Calculations on the (010) surface of Li2TaNbO6 (Amm2) (9.8 Å film) with HSE06@PBE yield an EA of 3.67 eV.
Calculations on a sheet of Zr2SSe3 (Cm, #8) (1 layer) with DFT-LDA yield a me* of 0.37 m_e.
With SevenNet-0 (machine-learned potential), we obtain for a Ge atom occupying an As lattice site in tantalum arsenide (TaAs) (I41md, #109) (1 in 18) a substitution energy E_sub of 0.34 eV.
With PET-OMat-S+D3(BJ) (machine-learned potential), we obtain for WMoSe3Te (Pmn21) (remark: without LO-TO splitting) a highest-frequency Γ mode without LO–TO splitting of 322 cm⁻¹.
Calculations on LaRhGe3 (Fmm2, #42) (under +1.2% of biaxial strain in the (110) plane (on the ordered crystal's own axes)) with DFT (PBEsol) yield an electronic density of states near the Fermi level (within about 0.4 eV) of 0.335 states/eV per atom.
Calculations on a Bi atom occupying a Sb lattice site in Ba2SrPt3Sb3 (R32, #155) (1 in 12) with DFT (PBEsol) yield a lattice constant a of 7.866 Å, a unit cell dimension c of 14.18 Å, an average distance from the dopant site to its 3 nearest neighbors of 2.720 Å and a relative change in volume per atom of 0.418 %.
With DFT (PBE), we obtain for the (11-20) surface of InGaBi2 (R-3m) (4.3 Å film) a surface energy of 0.29 J/m2.
Calculations on SrPbZrTiO6 (Pm) with DFT (PBEsol) (remark: doubtful: it includes the strain energy of another functional's geometry) yield an enthalpy of mixing ΔH_mix from the Pmm2 end members Pb2ZrTiO6 and Sr2ZrTiO6 of -5.771 meV/atom.
With HSE06 hybrid DFT, we obtain for a (010)-oriented surface of InGa3AsPSb2 (Cm, #8) (10.5 Å film) a calculated E_gap of 1.24 eV.
Calculations on a (11-20)-oriented surface of sodium yttrium chloride (Na3YCl6) (R-3, #148) (10.5 Å film) with DFT (PBEsol) yield a valence band maximum below the vacuum level of 7.00 eV.
With r2SCAN meta-GGA, we obtain for the (001) surface of MgO (Fm-3m) (12.6 Å film) (remark: doubtful: it includes the strain energy of another functional's geometry) a surface energy of 1.12 J/m2. In the lab, it shows a surface energy of 1.2 J/m² (rock-salt, (001) face).
With DFT (PBEsol), we obtain for the (001) surface of η-AuSn4 (Ccce) (13.1 Å film) (remark: doubtful: it includes the strain energy of another functional's geometry) a surface energy of 0.63 J/m2.
Calculations on rock-salt calcium oxide with DFT (PBE) yield a ΔHf of -2.97 eV atom⁻¹. Experiment gives it a formation enthalpy of -635.09 kJ/mol (lime, 298 K, calorimetry).
Calculations on a neutral Pt vacancy (next to 1 Ge, 6 Pt and 3 Si) in Pt8GeSi3 (P2/m) (24-atom cell) with DFT (PBE) yield an electronic density of states near the Fermi level (within about 0.4 eV) of 0.318 states/eV per atom.
Calculations on a (11-20)-oriented surface of Na2PdC2 (P-3m1, #164) (4.5 Å film) with DFT (PBEsol) yield a surface energy of 0.42 J/m2.
Calculations on orthorhombic PtSi (Pnma) with DFT (PBEsol) yield a ΔHf of -0.73 eV atom⁻¹. In the lab, it shows a formation enthalpy of -120 kJ/mol (298.15 K).